Simulation summary

rigid-ion Morse (force field) run on Ca2SnTiO6 in Pmm2 (remark: doubtful) finished: lowest optical phonon at the zone centre (negative if imaginary) = 72.10 cm⁻¹
PBEsol run on Ga4PAs2Sb in R3m, using the Al4PAs2Sb cell parameters finished: mean distance to the nearest neighbour = 2.451 Å, mean distance from the Ga site to its 4 nearest neighbours = 2.492 Å
PBE0 run on SnGeO4 in I41md, (001) in-plane biaxial strain of +1.5% finished: calculated band gap = 3.49 eV
PBEsol run on InGa3Sb4 in P-4m2 (remark: without LO-TO splitting) finished: highest zone-center phonon = 215 cm⁻¹
PBEsol run on Cd3SeTe2 in I-4m2, (001) in-plane biaxial strain of -0.8% finished: strain normal to the (001) plane = 1.126 %
r²SCAN+D3(BJ)-ATM run on HfZrTi2O8 in Pmm2, under +3% shear between [001] and [010] finished: calculated smallest direct gap = 2.640 eV
SevenNet-0 (machine-learned potential) run on CaMn4O8 in R-3m, (0001) in-plane biaxial strain of +0.5% finished: energy relative to the unstrained cell = 0.488 meV/atom, mean in-plane stress, positive in tension = 1.146 GPa
GLLB-SC run on SnSiO4 in P21, -0.5% biaxial strain in the (010) plane (remark: doubtful: the k-points may have missed a band edge, or a crossing of bands) finished: calculated smallest direct gap = 5.267 eV
LDA run on WHfC2 in R-3m finished: density = 14.69 g/cm³, mean distance to the nearest neighbour = 2.201 Å, lattice constant a = 3.133 Å, lattice constant c = 15.41 Å, mean distance from the Hf site to its 6 nearest neighbours = 2.255 Å
PET-MAD-S 1.6+D3(BJ) (machine-learned potential) run on CdCl2 in P-3m1 finished: volume = 24.7 Å³ per atom; vs measured: CdCl2 (R-3m): volume 24.94 Å³/atom (diffraction)
LDA run on SiO2 in C2221 finished: calculated band gap = 5.51 eV; vs measured: SiO2 (phase not stated): band gap 9.0 eV (300 K)
GW (G₀W₀@LDA) run on AlF3 in Pm-3m finished: calculated smallest direct gap = 13.37 eV; vs measured: AlF3 (R-3c): band gap 11.0 eV (approximate value)
LDA run on InNaS in P4/mmm finished: elastic Debye temperature = 241.8 K
revTPSS run on NaF2H in R-3m finished: calculated smallest direct gap = 7.479 eV
PBE run on Ba3CdTa2O9 in P-3m1, +0.75% biaxial strain in the (0001) plane (remark: doubtful) finished: hole mass (harmonic mean over directions) = 1.380 m_e
mBJ run on BiAlO3 in R3m, (0001) in-plane biaxial strain of +1.5% finished: electron effective mass = 0.38 electron masses
r²SCAN+rVV10 run on KLaTi2O6 in P4/mmm (remark: doubtful: it includes the strain energy of another functional's geometry) finished: formation energy = -3.47 eV per atom
rev-vdW-DF2 run on WSbI in P-6m2, using the WAsI cell parameters finished: density of states at the Fermi level = 0.933 states/eV per atom
PBE0@PBE run on Y2GaN3 in I4/mmm finished: calculated band gap = 2.49 eV
PET-OMat-S (machine-learned potential) run on ThRu2Pb2 in I4/mmm (remark: doubtful: the cell is unstable against strain in DFT) finished: elastic constant C11 = 90.38 GPa, elastic constant C12 = 137.1 GPa, elastic constant C13 = 101.3 GPa, elastic constant C33 = 164.2 GPa, elastic constant C44 = 14.12 GPa
GFN1-xTB (tight binding) run on GaAl2P3 in P3m1 finished: volume = 21.8 Å³ per atom
PBE run on PrMn3As2 in P6/mmm finished: volume = 16.4 Å³ per atom
HSE06@PBE run on cubic perovskite BaSnO3 finished: calculated band gap = 2.50 eV; vs measured: band gap 2.99 eV (cubic perovskite, single crystal, 300 K, optical absorption)
PBEsol run on Nb2CSb in P63/mmc, using the Nb2CAs cell parameters (remark: without LO-TO splitting) finished: highest zone-center phonon = 695 cm⁻¹
PBEsol run on Hf2SSe2Te, free-standing 2D crystal, both in-plane lattice constants changed by +0.8% finished: energy relative to the unstrained cell = 1.018 meV/atom, mean in-plane stress, positive in tension = 0.592 N/m
LDA run on NbW3Se8 in Pmm2, (010) in-plane biaxial strain of -3% (remark: doubtful) finished: density of states within about 0.4 eV of the Fermi level = 0.303 states/eV per atom
rSCAN run on Hf3SiCN3 in P4mm finished: density of states within about 0.2 eV of the Fermi level = 0.235 states/eV per atom
PBE+D3(BJ) run on SbTaF8 in C2/m finished: formation energy = -2.64 eV per atom
CHGNet 0.3.0 (machine-learned potential) run on InS, free-standing 2D crystal, both in-plane lattice constants changed by +0.5% finished: energy relative to the unstrained cell = 0.120 meV/atom, mean in-plane stress, positive in tension = 0.067 N/m
PBEsol run on beta-Li3VO4 finished: volume = 10.5 Å³ per atom; vs measured: volume 10.65 Å³/atom (diffraction)
PBEsol run on Ba2LaNbO6 in C2/m finished: lattice constant a = 10.47 Å, lattice constant b = 6.054 Å, lattice constant c = 6.145 Å, density = 6.277 g/cm³, mean distance to the nearest neighbour = 2.175 Å, β of the conventional cell = 125.1 °
PET-MAD-S 1.6 (machine-learned potential) run on Ta4Nb3C7 in R-3m, -1.5% biaxial strain in the (0001) plane finished: volume = 11.0 Å³ per atom